Simulation summary

formula; symmetry; system; functional; remark; result; measured
Ta3Ru5B2; P4/mbm, tetragonal; -2.4% strain applied along the [110] axis; PET-MAD-S 1.6 (machine-learned potential); -; "total energy per atom referenced to zero strain 9.216 meV atom⁻¹; uniaxial stress (tension positive) -9.174 GPa"; -
CuMnP; P4/nmm, tetragonal; -; GGA-PBEsol; doubtful: it includes the strain energy of another functional's geometry; ΔEf -0.26 eV/atom; -
In2GaAlSb4; P-4m2, tetragonal; -; MACE-MPA-0 (machine-learned potential); without LO-TO splitting; maximum zone-center phonon frequency (no LO-TO splitting) 282 1/cm; -
V2S5; Cmmm, orthorhombic; -; GGA-PBE; -; V/N 22.0 A^3/atom; -
4H-SiC; -; -0.8% strain applied along the [0001] axis; GGA-PBEsol; -; "lowest zone-centre optic mode frequency (negative when imaginary) 188.6 1/cm; relative permittivity εr (electronic contribution, averaged over directions) 7.190"; unstrained SiC (4H, P63mc): electronic permittivity = 6.78 (along c)
Mg2CdZn3O6; P3m1, trigonal; -; MACE-MPA-0 (machine-learned potential); -; bulk elastic modulus 157 GPa; -
VSnS4; -; sheet; LDA; -; "N(E) within ~0.2 eV of EF 0.521 states/eV per atom; spin polarisation in the vicinity of the Fermi level 5.33 %; largest atomic spin magnetic moment 0.205 μB"; -
In3GaP4; P-43m, cubic; -3% strain applied along the [110] axis; PBE0@PBE; -; theoretical band gap 1.84 eV; In0.75Ga0.25P (P63mc): band gap = 1.6 eV (nanostructure, 10 K, photoluminescence assigned to band-to-band emission)